## K2NaRhI4Br2 (C2/m)
HSE06 results
calculated band gap: 2.27 eV

## GaS (Pnnm)
DD-r2SCANH results
calculated band gap: 3.01 eV
experiment: GaS (β): band gap = 2.5 eV (indirect)

## CSi5 (I-4m2)
PBEsol+D3(BJ) results
calculated band gap: 0.00 eV

## CuSc2InN (P4/mmm)
rev-vdW-DF2 results
calculated band gap: 0.00 eV

## Pb3Se4Sn (P4/mmm)
r²SCAN results
remark: doubtful: the gap is so narrow that the bands may be crossed or inverted
calculated band gap: 0.10 eV

## C6MoSi4Ti (Pmm2)
r2SCAN+SOC results
calculated band gap: 0.00 eV

## As4Ga4InN (R3m)
HSE06 results
calculated band gap: 0.00 eV

## Pd6SnTa (P4/mmm)
GGA-PBEsol results
calculated band gap: 0.00 eV

## Föppl-structure LiO, -1% biaxial strain in the (11-20) plane
GGA-PBEsol results
calculated band gap: 2.25 eV
experiment: unstrained LiO (P63/mmc): optical gap = 3.0 eV (powder, 295 K, UV/Vis diffuse reflectance)

## AlLaO8Ta2 (Imm2)
r²SCAN results
calculated band gap: 3.46 eV

## γ-Ge3N4
HSE06 results
calculated band gap: 3.45 eV

## HfZr2S2Se4 (P3m1), +1.5% biaxial strain in the (0001) plane, other dimensions held
rVV10 results
calculated band gap: 0.50 eV

## CdPb2S3 (Immm), +1.5% biaxial strain in the (001) plane
HSE06 results
calculated band gap: 1.15 eV

## Mg2GeO4 (Cmc21)
DD-PBE0+SOC results
calculated band gap: 6.48 eV
experiment: Mg2GeO4 (spinel, Fd-3m): optical gap = 5.1 eV (film, spectroscopic ellipsometry)

## AlAs2B (P-4m2), -2% biaxial strain in the (100) plane
GGA-PBEsol results
remark: doubtful: the gap is so narrow that the bands may be crossed or inverted
calculated band gap: 0.08 eV

## CsKNaSb (P-3m1)
rSCAN results
calculated band gap: 0.75 eV

## ordered Sn0.25Si0.75 (Pmmn), -1.5% biaxial strain in the (010) plane
HSE06 results
calculated band gap: 0.68 eV

## fluorite-type AuIn2, +1% biaxial strain in the (110) plane
HSE06 results
calculated band gap: 0.00 eV
experiment: unstrained AuIn2 (Fm-3m): band gap = 0 eV (a metal, no gap)

## Sn2SeS3 (R-3m)
DD-r2SCANH results
calculated band gap: 1.92 eV

## Hg2O2PbS2Sr (P3m1)
rVV10 results
calculated band gap: 0.99 eV

## RhTeY (F-43m)
B3LYP results
calculated band gap: 1.34 eV

## Co9IrNi2 (P-62m)
r2SCAN+rVV10 results
calculated band gap: 0.00 eV

## BGe2Ru2Sr (P4/mmm)
HSE06 results
calculated band gap: 0.00 eV

## ordered W0.5Mo0.5O3 (R3m), at 8 GPa
GGA-PBEsol results
calculated band gap: 1.65 eV

## ZrVLi (P4/nmm), at 2.5 GPa
HSEsol results
calculated band gap: 0.00 eV

## ZnGeO3 (Amm2), +3% uniaxial strain along [010]
HSE06 results
calculated band gap: 3.29 eV

## BeAgAuGeS4 (I-4)
GW (G0W0@r2SCAN) results
calculated band gap: 1.54 eV

## SeO2 (Pmc21), +2% uniaxial strain along [010]
rVV10 results
remark: doubtful: it relaxed to a cell whose proportions differ from the given one's by over 8%
calculated band gap: 3.36 eV

## Cd5MgSe4Te2 (P3m1)
SCAN0 results
calculated band gap: 1.88 eV

## RbYS2 (P-3m1)
RS-DDH results
calculated band gap: 3.85 eV
experiment: RbYS2 (R-3m): band gap = 4.04 eV (doped, band edge in photoluminescence excitation)

## Mo4Nb2W3 (P-3m1), -1% biaxial strain in the (0001) plane
GGA-PBEsol results
calculated band gap: 0.00 eV

## Ru3Si2Zn (P4/mmm)
OFR2 results
calculated band gap: 0.00 eV